With DFT (PBEsol), we obtain for wurtzite CdS (under biaxial strain of +2.4% in the (0001) plane, other dimensions fixed) a softest optical mode frequency at q = 0 (negative if unstable) of 46.01 cm^-1. With DFT (PBE), we obtain for CuAu-ordered GaAlN2 [P-4m2] ((001) biaxial strain, ε = +2%) a softest optical mode frequency at q = 0 (negative if unstable) of 254.9 cm^-1. With optB86b-vdW, we obtain for O8 Ru3 W1 [P2/m] (remark: doubtful: it includes the strain energy of another functional's geometry) a ΔEf of -1.5 eV per atom. With DFT (LDA), we obtain for Al1 Ga2 In1 O6 [Cm] a hole effective mass (harmonic mean over directions) of 2.956 m0. Calculations on Ni1 Rb2 Te2 [Immm] (-2% uniaxial deformation along [010]) with AM05 yield an average volume per atom of 33 A^3/atom. Calculations on O1 Zn1 [P6_3mc] with rigid-ion Morse (force field) yield a Voigt–Reuss–Hill shear modulus of 38.71 GPa, a Young's modulus E in the Hill approximation of 107.0 GPa, an elastic tensor component C11 of 208.1 GPa, an elastic tensor component C12 of 141.4 GPa, an elastic tensor component C13 of 110.0 GPa and an elastic tensor component C33 of 227.2 GPa. When O1 Zn1 (wurtzite, P63mc) is measured, the Young's modulus is 126 GPa (Voigt average from measured single-crystal stiffnesses). When O1 Zn1 (zincite, P63mc) is measured, the shear modulus is 44.2 GPa (polycrystal, 298 K, 99% dense, ultrasonic interferometry). Calculations on Cs2 O3 Pb1 [Cmcm] with DFT (PBE) (remark: doubtful: it includes the strain energy of another functional's geometry) yield a ΔEf of -1.3 eV per atom. With DFT (PBE), we obtain for O4 Ti1 Zr1 [P-4m2] (at a pressure of 2.5 GPa) a calculated minimum vertical band gap of 2.523 eV. Experiment gives O4 Ti1 Zr1 (alloy, Pbcn) at ambient pressure a band gap of 3.65 eV (diffuse reflectance at room temperature). With HSE06@PBE, we obtain for Mg1 O2 Zn1 [R-3m] (-3% uniaxial deformation along [0001]) a calculated E_gap of 4.6 eV. Experimentally, Mg0.5Zn0.5O (alloy) has a band gap of 4.5 eV (film, metastable solid solution). Calculations on BaInBi [P63/mmc] with MACE-MPA-0 (machine-learned potential) yield a Voigt–Reuss–Hill shear modulus of 3.40 GPa, a Young's modulus E in the Hill approximation of 9.76 GPa, an elastic tensor component C11 of 33.03 GPa, an elastic tensor component C12 of 31.95 GPa, an elastic tensor component C13 of 21.36 GPa and an elastic tensor component C33 of 23.77 GPa. Calculations on As2 Fe1 Rb1 Zr1 [I-4m2] (↑↓↑↓ spin stacking of (110) planes) with DFT (PBEsol) yield a total magnetic moment per atom of 0.0 Bohr magnetons per atom. With CHGNet 0.3.0 (machine-learned potential), we obtain for B-Nb2O5 [C2/c] (+1% uniaxial strain along [010]) a strain energy per atom of 0.409 meV per atom and a uniaxial stress (tension positive) of 0.968 GPa. With DFT (PBE), we obtain for K1 Li1 Te2 [P6_3/mmc] (at a pressure of 0.5 GPa) a ΔV/V of -2.996 %. Calculations on Bi2 Se1 Te1 [P3m1] ((0001) biaxial strain, ε = +2%) with WC (remark: doubtful: the gap is so narrow that the bands may be crossed or inverted) yield a calculated minimum vertical band gap of 0.126 eV. Calculations on I1 K1 [P6_3/mmc] (at a pressure of 1 GPa) with PBE+D3 yield an elastic tensor component C33 of 26.09 GPa and an elastic tensor component C44 of 9.97 GPa. Calculations on O3 Y2 [P2_1/m] with DFT (PBE) yield an E − E(R-3c) of 39.06 meV per atom.